First-principles data

C2CoLu2Rh (Pmmm, No. 47), (100) biaxial strain, ε∥ = +1.5%, ε⊥ = 0; GGA-PBEsol; density of states N(E) averaged over approximately EF ± 0.2 eV: 0.562 states/eV per atom; E_strained − E_unstrained: 8.320 meV per atom; average in-plane stress (tensile positive): 5.936 GPa
AgCuO4 (Amm2, No. 38), external pressure of 7.5 GPa; GGA-PBE; density of states N(E) averaged over approximately EF ± 0.2 eV: 0.696 states/eV per atom
Mo3N4Ta3 (P4mm, No. 99), +2.25% shear deformation between [110] and [001]; GGA-PBE (remark: doubtful); density of states N(E) averaged over approximately EF ± 0.2 eV: 0.316 states/eV per atom
BiO3Ti (Pm-3m, No. 221); TPSS; density of states N(E) averaged over approximately EF ± 0.2 eV: 0.452 states/eV per atom
Fe3Ge (Pm-3m, No. 221); r²SCAN; density of states N(E) averaged over approximately EF ± 0.2 eV: 0.482 states/eV per atom; mean Fermi speed: 4.695 10⁵ m/s; spin polarization near EF: 6.68 %; maximum spin magnetic moment on a single atom: 2.590 μB [measured: ordered moment 2.2 μB (for Fe, magnetization and Mossbauer spectroscopy)]
antiperovskite Fe3NNi, constrained to the Fe3PdN lattice; r²SCAN; density of states N(E) averaged over approximately EF ± 0.2 eV: 0.729 states/eV per atom; spin polarization near EF: -81.44 %; maximum spin magnetic moment on a single atom: 2.856 μB
ordered NbAs0.25P0.75 (C2, No. 5), ε_[010] = +2.4%, uniaxial; r²SCAN (remark: doubtful); density of states N(E) averaged over approximately EF ± 0.2 eV: 0.121 states/eV per atom
NbSSe, atomically thin sheet; GGA-PBEsol; density of states N(E) averaged over approximately EF ± 0.2 eV: 0.882 states/eV per atom
Co2Pd (Immm); PW91; density of states N(E) averaged over approximately EF ± 0.2 eV: 1.104 states/eV per atom; mean Fermi speed: 2.887 10⁵ m/s; spin polarization near EF: -76.23 %; maximum spin magnetic moment on a single atom: 1.802 μB
GeIn (I-4m2, No. 119), constrained to the PbGe lattice; GGA-PBEsol; density of states N(E) averaged over approximately EF ± 0.2 eV: 0.576 states/eV per atom; mean Fermi speed: 9.325 10⁵ m/s
Co4NbTi (F-43m, No. 216); TPSS; density of states N(E) averaged over approximately EF ± 0.2 eV: 1.427 states/eV per atom; spin polarization near EF: -3.77 %; maximum spin magnetic moment on a single atom: 0.256 μB
rock-salt scandium mononitride (Fm-3m, No. 225), ε_[110] = -0.8%, uniaxial; GGA-PBE; density of states N(E) averaged over approximately EF ± 0.2 eV: 0.022 states/eV per atom; E_strained − E_unstrained: 0.937 meV per atom; σ_uniaxial (tensile > 0): -3.070 GPa